DFT results

CsSr3Nb4O13 (P4/mmm)
functional: r²SCAN
volume: 14.6 Å³ per atom

Sr₈Zn₄Ta₃SbO₂₀F₄ (P1, #1)
functional: r²SCAN+rVV10
volume: 12.7 Å³ per atom

magnesium chromate (MgCrO₄) (C2/m, #12)
functional: r²SCAN+rVV10
volume: 12.2 Å³ per atom
experiment: volume = 12.47 Å³/atom (diffraction)

LiTiV₂N₄ (Cmmm, #65)
functional: PBEsol
volume: 8.4 Å³ per atom

KV15F48 (P-1)
functional: r²SCAN+U
volume: 12.8 Å³ per atom

ZnB6N6 (Cm)
functional: r²SCAN
volume: 11.3 Å³ per atom

Mo₃OsPt₂ (P2₁/m, #11)
functional: r²SCAN
volume: 15.0 Å³ per atom

Ag₁₆AuTa₁₅O₄₈ (R3̄, #148)
functional: r²SCANh
volume: 12.0 Å³ per atom

LiPr2SbO6 (P21/c)
functional: r²SCAN
volume: 12.7 Å³ per atom

calcite-type indium borate (R3̄c, #167)
functional: r²SCANh
volume: 10.4 Å³ per atom
experiment: volume = 10.36 Å³/atom (296 K, diffraction)

Ag₁₅InSn₇TcSe₈S₁₆ (P1, #1)
functional: r²SCANh
volume: 25.6 Å³ per atom

Cs₃Zn₃BiP₂ (Cmcm, #63)
functional: LAK
volume: 33.1 Å³ per atom